Calculated properties

1. sodium rhenium oxide (Na3ReO5) (P3_121): DFT (r2SCAN) volume 13 A^3/atom; vs observed: Na3ReO5 (P31): volume 13.39 Å³/atom (diffraction)
2. Cu2BaSiTe2Se2 (P3_121): r2SCAN+rVV10 volume 27 A^3/atom
3. silver beryllium tin sulfide (Ag2BeSnS4) (I-4): DFT (r2SCAN) ΔEf -0.5 eV per atom
4. gallium tin oxide (GaSnO2) (R-3m): DFT (r2SCAN) B0 147 GPa
5. Bi2Gd3CaNaTe2O13 (C2/m): DFT (r2SCAN) calculated band gap 1.1 eV
6. InGa2N3 (Cmc21): HSEsol magnetic moment 0.0 Bohr magnetons per atom
7. Sr4In intermetallic (Pbcm): DFT (r2SCAN) (remark: the magnetic order is undecided) magnetic moment 0.2 Bohr magnetons per atom
8. Zr11Lu12PO41N (Cm): DFT (r2SCAN) volume 15 A^3/atom
9. Nb4O5N3 (Cm): DFT (r2SCAN) volume 13 A^3/atom
10. HfNi4Cu intermetallic (P6_3mc): DFT (r2SCAN) Fermi velocity (RMS average) 1.84 10⁵ m/s, plasma frequency along the a axis 2.49 eV, plasma frequency along the b axis 2.49 eV, plasma frequency ωp along c 2.09 eV
11. Ti2Na2Ge2O (I4/mmm): DFT (r2SCAN) calculated density 3.91 g/cm^3, E_hull (compound itself excluded from the hull) 89 meV per atom, atomization energy per atom 4.19 eV per atom, total DOS at the Fermi energy 0.49 per eV per atom
12. Cu3POSe3 (Cm), interstitial H: the study of a defect (r2SCAN, against HSE06's band edges) defect formation energy at mid-gap under the most favorable growth conditions 1.24 eV
13. zinc hafnium sulfide (ZnHf4S8) (F-43m): DFT (r2SCAN) calculated band gap 0.0 eV
14. ordered Ba0.5Sr0.5Cu (Pmmn): DFT (r2SCAN) B0 13 GPa
15. LaBi8Fe7B16O48 (P-1): r2SCAN+U ΔEf -2.2 eV per atom
16. Ta4SiTe4 (Pbam): DFT (r2SCAN) calculated density 8.35 g/cm^3, E_hull (compound itself excluded from the hull) -101 meV per atom, atomization energy per atom 5.66 eV per atom, total DOS at the Fermi energy 0.05 per eV per atom
17. Pd7BaClF15 (R3): DFT (r2SCAN) volume 14 A^3/atom
18. praseodymium actinium aluminum oxide (PrAcAl2O6) (R32), ion: H, by: interstitial, directions: 3: a search for hops corrected in HSE06 (with a learned potential, which alone relaxed some or all structures) (remark: here with no correction for the supercell's size) Em (H_i, 3D, HSE06) 0.27 eV
19. Zr3Hf3O10Se2(1 0 0) surface (Pc): DFT (r2SCAN) surface formation energy 0.0 J m⁻²
20. In2TeO5 (Pnma), (001) surface: DFT (r2SCAN) surface formation energy 0.6 J m⁻²
21. Rb2BeO2 (P21/c): hybrid DFT (HSE06) calculated band gap 4.0 eV
22. dibarium ferrite (Imma): a learned potential, harmonic, on a structure that the potential relaxed and DFT didn't lowest Γ-point optical phonon frequency from a machine-learned potential (negative if imaginary) 78 cm⁻¹, MLIP highest zone-center phonon frequency without the non-analytical correction 839 cm⁻¹, lowest cell-doubling zone-boundary phonon frequency (MLIP, imaginary modes shown as negative) 49 cm⁻¹, frequency of the most unstable phonon mode with a machine-learned interatomic potential (negative, or 0 if all modes are stable) 0 cm⁻¹, MLIP maximum phonon frequency 844 cm⁻¹, first moment of the normalised phonon DOS from a machine-learned potential 285 cm⁻¹
23. MnFe6Co intermetallic (P4/mmm): DFT (r2SCAN) magnetic moment 0.0 Bohr magnetons per atom
24. hexagonal close-packed iridium: DFT (r2SCAN) mean specific surface energy of the Wulff polyhedron 2.54 J m⁻², fraction of the Wulff shape covered by the predominant {hkl} family 32 %, flatness of the equilibrium crystal shape 1, degree of elongation of the equilibrium particle shape 1.02, Wulff shape sphericity Ψ 0.95, formation energy ΔEf for a 5 nm crystallite 0.375 eV per atom
25. Lu2O2Te (Pnma): DFT (r2SCAN) calculated density 9.53 g/cm^3, atomization energy per atom 6.29 eV per atom
26. Ga2Al7 intermetallic (Immm), (1 0 0) face: DFT (r2SCAN) workfunction 4.2 eV
27. K2TaNbTe4 (P-6m2), (10-12) surface: r2SCAN+rVV10 (remark: may be polar) surface formation energy 0.5 J m⁻²
28. K3B6O10Br (R3m): DFT (r2SCAN) calculated density 2.68 g/cm^3, E_hull (compound itself excluded from the hull) -12 meV per atom, atomization energy per atom 6.01 eV per atom
29. Re3Co intermetallic (P6_3/mmc): DFT (r2SCAN) volume 14 A^3/atom
30. WCo6Ga intermetallic (Fm-3m): DFT (r2SCAN) magnetic moment 0.0 Bohr magnetons per atom
31. Ag3Cd2ScSn12Te18 (P2/m): DFT (r2SCAN) calculated density 6.58 g/cm^3, E_hull (compound itself excluded from the hull) 39 meV per atom, total DOS at the Fermi energy 0.37 per eV per atom
32. Mg3NiO4 (Cmmm), (021) surface: r2SCAN+U surface formation energy 1.1 J m⁻²